Hf3Ca2O8 in C2/m (+0.75% shear strain between [100] and [010]) was studied in HSE06+BSE, where its electron–hole binding energy of the lowest direct excitonic state equals 0.801 eV, its lowest optically allowed excitonic transition energy equals 5.236 eV and its n at 589 nm including e–h interaction equals 2.011.
Within HSE06+BSE, rubidium niobate in R3m (on the lattice of KNbO3) is found to have an electron–hole binding energy of the lowest direct excitonic state of 0.550 eV, a lowest optically allowed excitonic transition energy of 4.212 eV and a n at 589 nm including e–h interaction of 2.327.
Within HSE06+BSE, Na3TaO4 in C2/m is found to have an electron–hole binding energy of the lowest direct excitonic state of 1.417 eV and a n at 589 nm including e–h interaction of 1.960.
Within HSE06+BSE, HfAs2O6F2 in P-3m1 is found to have an electron–hole binding energy of the lowest direct excitonic state of 1.505 eV, a lowest optically allowed excitonic transition energy of 4.883 eV and a n at 589 nm including e–h interaction of 1.731.
ordered Sn0.5Ge1.5O3 in R3 was studied in HSE06+BSE (remark: doubtful: the reference from which the result counts may be unsound), where its electron–hole binding energy of the lowest direct excitonic state equals 0.360 eV.
Within HSE06+BSE, Ca2SCl2 in P-3m1 is found to have an electron–hole binding energy of the lowest direct excitonic state of 1.103 eV, a lowest optically allowed excitonic transition energy of 4.326 eV and a n at 589 nm including e–h interaction of 1.981.
ZnPbF6 in R-3 was studied in HSE06+BSE, where its electron–hole binding energy of the lowest direct excitonic state equals 0.997 eV and its n at 589 nm including e–h interaction equals 1.742.
barium hexafluorotitanate in R-3m was studied in G0W0+BSE, where its electron–hole binding energy of the lowest direct excitonic state equals 3.022 eV, its lowest optically allowed excitonic transition energy equals 6.291 eV and its n at 589 nm including e–h interaction equals 1.610.
Within G0W0+BSE, scandium niobate in C2/m is found to have an electron–hole binding energy of the lowest direct excitonic state of 0.767 eV, a lowest optically allowed excitonic transition energy of 4.901 eV and a n at 589 nm including e–h interaction of 2.135.
N in P42/mnm was studied in HSE06+BSE, where its electron–hole binding energy of the lowest direct excitonic state equals 6.074 eV, its lowest optically allowed excitonic transition energy equals 7.655 eV and its n at 589 nm including e–h interaction equals 1.404. Experimentally, N2 (solid) has a refractive index of 1.22 (at 488 nm, 60 K).
Within HSE06+BSE, Li3NaCs2F6 in C2 is found to have an electron–hole binding energy of the lowest direct excitonic state of 1.585 eV, a lowest optically allowed excitonic transition energy of 7.325 eV and a n at 589 nm including e–h interaction of 1.600.
SnSrF6 in Fm-3m was studied in HSE06+BSE, where its electron–hole binding energy of the lowest direct excitonic state equals 3.316 eV, its lowest optically allowed excitonic transition energy equals 5.467 eV and its n at 589 nm including e–h interaction equals 1.421.
MgK2C2O6 in R-3m was studied in HSE06+BSE, where its electron–hole binding energy of the lowest direct excitonic state equals 2.638 eV and its n at 589 nm including e–h interaction equals 1.648.
ordered Sc0.25Al0.75N in Amm2 (at 2 GPa) was studied in HSE06+BSE, where its electron–hole binding energy of the lowest direct excitonic state equals 0.300 eV and its n at 589 nm including e–h interaction equals 2.367.
Within G0W0+BSE, B2Cl3I3 in Pm (at 4.5 GPa) is found to have an electron–hole binding energy of the lowest direct excitonic state of 1.177 eV and a n at 589 nm including e–h interaction of 2.039.
MgSbO2F in P2_1/m was studied in HSE06+BSE, where its electron–hole binding energy of the lowest direct excitonic state equals 0.658 eV, its lowest optically allowed excitonic transition energy equals 4.066 eV and its n at 589 nm including e–h interaction equals 2.136.
BiZnLiF6 in P3 was studied in HSE06+BSE, where its electron–hole binding energy of the lowest direct excitonic state equals 1.167 eV, its lowest optically allowed excitonic transition energy equals 5.536 eV and its n at 589 nm including e–h interaction equals 1.841.
aluminum orthovanadate in P2/c (at 3 GPa) was studied in HSE06+BSE, where its electron–hole binding energy of the lowest direct excitonic state equals 0.452 eV and its lowest optically allowed excitonic transition energy equals 2.414 eV.
anhydrite (CaSO4) in Cmcm (+1.6% uniaxial strain along [100], other dimensions held) was studied in HSE06+BSE, where its electron–hole binding energy of the lowest direct excitonic state equals 1.539 eV, its lowest optically allowed excitonic transition energy equals 7.233 eV and its n at 589 nm including e–h interaction equals 1.704. In the lab, unstrained CaSO4 (Cmcm) shows a refractive index of 1.57 (anhydrous).
ordered NaBr0.25Cl0.75 in Pm-3m was studied in HSE06+BSE, where its electron–hole binding energy of the lowest direct excitonic state equals 0.794 eV, its lowest optically allowed excitonic transition energy equals 5.304 eV and its n at 589 nm including e–h interaction equals 1.796.
Within HSE06+BSE, barium carbonate in Imm2 is found to have an electron–hole binding energy of the lowest direct excitonic state of 2.217 eV and a n at 589 nm including e–h interaction of 1.755. Experimentally, BaCO3 (aragonite type, Pnma) has a refractive index of 1.62 (average over the principal directions).
Within HSE06+BSE, lanthanum scandate in R-3 (on the lattice of LaLuO3) (remark: doubtful) is found to have an electron–hole binding energy of the lowest direct excitonic state of 0.655 eV, a lowest optically allowed excitonic transition energy of 4.937 eV and a n at 589 nm including e–h interaction of 2.154. In experiments on LaScO3 (Pnma), the refractive index is 2.11 (film, ellipsometry at 400 nm).
ZrBaAs2O8 in P-3 was studied in HSE06+BSE, where its electron–hole binding energy of the lowest direct excitonic state equals 1.065 eV, its lowest optically allowed excitonic transition energy equals 4.976 eV and its n at 589 nm including e–h interaction equals 1.884.
ZnMg5O6 in P-6m2 (at 2 GPa) was studied in HSE06+BSE, where its electron–hole binding energy of the lowest direct excitonic state equals 0.615 eV, its lowest optically allowed excitonic transition energy equals 4.070 eV and its n at 589 nm including e–h interaction equals 1.814.